DFT-r2SCAN predicts that ordered In0.25Ga0.25Al0.5N (space group I-4, no. 82) has a lattice parameter along the a axis of 4.569 Å, a cell parameter along the c axis of 9.040 Å, a crystallographic density D_x of 5.182 g/cc, a mean distance to the closest neighbouring atom of 1.932 Å, a shortest center-to-vertex distance in the N coordination polyhedron of 1.888 Å and a distance from nitrogen to the furthest atom in its first coordination sphere of 2.137 Å.
DFT-PBEsol gives HfMo2PtS8 (space group C2/m, no. 12) a volume per atom of 19.2 Å³ per atom.
DFT-HSE06 gives Ga2GeTe (space group I-42d, no. 122) a volume per atom of 26.8 Å³ per atom.
HSE06+D3(BJ) gives tantalum tetrafluoride (TaF4) (space group I4/mmm, no. 139) an average DOS within approximately ±0.4 eV of the Fermi level of 0.210 states/eV per atom and a maximum zone-centre phonon frequency ω_max of the modelled cell of 671.0 cm⁻¹.
DFT-r2SCAN predicts that CdNaRbTe2 (space group I-4m2, no. 119) has a lattice parameter along the a axis of 4.755 Å, a cell parameter along the c axis of 15.56 Å, a crystallographic density D_x of 4.493 g/cc, a mean distance to the closest neighbouring atom of 3.162 Å and an average bond length from Rb to its 8 closest atoms of 3.981 Å.
PBEsol+DMFT gives AgAu4Ni (space group P4/mmm, no. 123) a largest long-lived d-shell local moment in the paramagnetic state of 0.378 Bohr magnetons, a maximum short-time (τ = 0) d-shell moment of 1.002 Bohr magnetons and a QP mass enhancement of 1.740.
DFT-PBEsol predicts that CaLa2O6Ti (space group C2/m, no. 12) has a hole effective mass (harmonic mean over directions) of 1.929 m_0, a shear modulus (VRH average) of 51.83 GPa, a VRH-averaged elastic modulus E of 138.6 GPa, a ν_H of 0.337 and a longitudinal acoustic velocity (polycrystalline average) of 6.046 km/s.
DFT-PBEsol predicts that silver aluminum sulfide (AgAlS2) (space group P3m1, no. 156) has a minimum optical phonon frequency ω_min at the Γ point (imaginary modes negative) of 48.12 cm⁻¹.
Measurements on unstrained BeSe (F-43m) find an electronic permittivity of 6.1. DFT-PBEsol predicts that zinc-blende BeSe (space group F-43m) (+1% biaxial strain in the (001) plane) has a mean high-frequency relative permittivity of 6.108, a mean long-wavelength refractive index of 2.471, a birefringence n_∥ − n_⊥ relative to the optic axis of -0.015 and a minimum optical phonon frequency ω_min at the Γ point (imaginary modes negative) of 500.1 cm⁻¹.
DFT-r2SCAN predicts that Al2BaIrRh (space group I-4m2, no. 119) has a crystallographic density D_x of 7.689 g/cc, a mean distance to the closest neighbouring atom of 2.659 Å, a lattice parameter along the a axis of 4.440 Å, a cell parameter along the c axis of 10.66 Å and an average nearest-neighbor distance at the 4-coordinate Al site of 2.457 Å.
PET-OMAD-S (machine-learned potential) predicts that Al2As2GaSb (space group Imm2, no. 44) (+2.4% biaxial strain in the (010) plane) has a volume per atom of 25.6 Å³ per atom.
DFT-HSE06 predicts that N6V5Zr (space group P-3m1, no. 164) (on the lattice of ZrTi5N6) has an average DOS within approximately ±0.4 eV of the Fermi level of 0.605 states/eV per atom.
MACE-MPA-0 (machine-learned potential) gives InGa2AlO6 (space group R-3) (remark: without LO-TO splitting) a highest optical phonon frequency at Γ of 659 cm⁻¹.
ωB97X predicts that Ag3HfNaS4 (space group P-43m, no. 215) has a computed band gap of 6.80 eV.
DFT-PBEsol gives CaCu2SSe3Sn (space group Cm, no. 8) a volume per atom of 24.2 Å³ per atom.
DFT-PBEsol predicts that ordered Mg0.2Zn0.8S (space group R3m, no. 160) (remark: doubtful) has a c-axis lattice thermal conductivity at 300 K of 13.44 W m-1 K-1.
DFT-HSE06 predicts that ordered ZrIn0.5Al0.5 (space group P4/mmm, no. 123) has a Debye temperature from elastic wave velocities of 368.1 K.
HSE12 gives HfSc2B6 (space group P6/mmm) an elastic constant C33 of 440.1 GPa, an elastic constant C44 of 235.7 GPa, a ν_H of 0.109, a longitudinal acoustic velocity (polycrystalline average) of 9.316 km/s, an isotropic aggregate V_S of 6.172 km/s and a Debye temperature from elastic wave velocities of 936.5 K.
DFT (LDA) gives In2PSb (space group R3m) (at 6 GPa) an average DOS within approximately ±0.2 eV of the Fermi level of 0.038 states/eV per atom.
DFT-PBEsol predicts that KTlCu4Nb2S8 (space group Pm) (+2% biaxial strain in the (100) plane) has a strain energy of 2.151 meV/atom and a mean biaxial stress (tension positive) of 0.695 GPa.
DFT-PBEsol predicts that vanadium aluminum carbide MAX phase (-1.5% biaxial strain in the (11-20) plane) has an average DOS within approximately ±0.2 eV of the Fermi level of 0.536 states/eV per atom, a strain energy of 6.985 meV/atom and a mean biaxial stress (tension positive) of -6.474 GPa.
DFT-r2SCAN predicts that BLuRu3 (space group Pm-3m, no. 221) has a volume per atom of 14.3 Å³ per atom.
DFT-HSE06 gives TiMoCN (space group I-4m2) (on the lattice of TiNbCN) an average DOS within approximately ±0.2 eV of the Fermi level of 0.469 states/eV per atom.
DFT-r2SCAN gives AgCs4Cu3 (space group Pmm2, no. 25) (+1% biaxial strain in the (001) plane) (remark: without LO-TO splitting) a highest optical phonon frequency at Γ of 206 cm⁻¹.
In experiments on PbO2 (tetragonal, P42/mnm), the formation enthalpy is -276.6 kJ/mol (293 K). optB88-vdW predicts that lead dioxide (PbO2) (space group Pnma, no. 62) (remark: doubtful: it includes the strain energy of another functional's geometry) has a formation enthalpy of -1.05 eV per atom.
DFT-PBEsol gives Cr3MoNb2 (space group R-3m, no. 166) (+0.5% biaxial strain in the (0001) plane) (remark: without LO-TO splitting) a highest optical phonon frequency at Γ of 401 cm⁻¹.
DFT-PBEsol predicts that Al2BiGaIn3P5 (space group Cm, no. 8) has a formation enthalpy of -0.22 eV per atom.
DFT-HSE06 predicts that AlS4W (space group P2_1/c, no. 14) (remark: doubtful: a missing or small moment may come from starting with too little spin, or none) has an average DOS within approximately ±0.4 eV of the Fermi level of 0.323 states/eV per atom.
DFT (LDA) gives AuBaGaLa (space group F-43m, no. 216) an average DOS within approximately ±0.2 eV of the Fermi level of 0.694 states/eV per atom and a mean Fermi velocity ⟨v_F⟩ of 5.117 10⁵ m/s.
PET-OMAD-S (machine-learned potential) gives LaNbSi3 (space group P63/mmc) a minimum optical phonon frequency ω_min at the Γ point (imaginary modes negative) of 82.34 cm⁻¹.
DFT-PBEsol predicts that CsI2 (space group C2/m, no. 12) (+4.5% shear strain between [010] and [100]) has a minimum optical phonon frequency ω_min at the Γ point (imaginary modes negative) of 11.56 cm⁻¹, a mean high-frequency relative permittivity of 4.611 and a mean long-wavelength refractive index of 2.147.
BEEF-vdW gives ordered In0.5Al0.5P0.5As0.5 (space group Pmm2, no. 25) (-3.6% biaxial strain in the (010) plane) a volume per atom of 23.9 Å³ per atom.